| crystal | space group | case | functional | remark | result | measured |
|---|---|---|---|---|---|---|
| BiScO<sub>4</sub> | Cmmm, no. 65 | - | GW (G0W0@HSE06) | - | computed band gap 2.42 eV | - |
| MoCs<sub>3</sub>O<sub>3</sub>Br<sub>3</sub> | R3, no. 146 | - | TM | doubtful: it includes the strain energy of another functional's geometry | energy of formation -1.87 eV per atom | - |
| ordered In<sub>0.75</sub>Al<sub>0.25</sub>Sb | P2/m, no. 10 | applied [100]–[010] shear of +1.2% | GGA-PBEsol | - | density of states within about 0.2 eV of the Fermi level 0.601 states/eV per atom; energy relative to the unstrained cell 0.274 meV/atom; shear stress 0.268 GPa | - |
| Y2Pt2O5 | P42/m | - | r²SCAN | - | bulk modulus 162 GPa | - |
| vacancy-ordered double perovskite Rb<sub>2</sub>SeBr<sub>6</sub> | - | [111] axis strained uniaxially by +1.2% | GGA-PBEsol | - | energy relative to the unstrained cell 0.274 meV/atom; uniaxial stress, positive in tension 0.256 GPa | - |
| Ni<sub>4</sub>PtFe | Cmmm, no. 65 | - | EAM (force field) | - | bulk modulus 189 GPa | - |
| VTiSi | P4/nmm, no. 129 | - | MS-B86bl | - | energy of formation -0.67 eV per atom | - |
| NbCo4Pt | F-43m | - | PBEsol+DMFT | - | computed band gap 0.00 eV | - |
| ordered In<sub>2</sub>Se<sub>0.5</sub>S<sub>0.5</sub> | R-3m, no. 166 | at a pressure of 2 GPa | AM05 | - | density of states within about 0.4 eV of the Fermi level 0.346 states/eV per atom | - |
| tetragonal TiBaO<sub>3</sub> | - | - | PET-OMat-S (machine-learned potential) | - | volume 13.5 Å³ per atom | volume = 12.85 Å³/atom (diffraction) |
| CaMg2Au2 | I4/mmm | - | MACE-MPA-0 (machine-learned potential) | - | volume 22.8 Å³ per atom | - |
| In<sub>3</sub>NiCo<sub>2</sub> | I4/mmm, no. 139 | ordered I4/mmm structure with 56% unlike-atom pairs | GGA-PBEsol | - | energy of formation 0.02 eV per atom | - |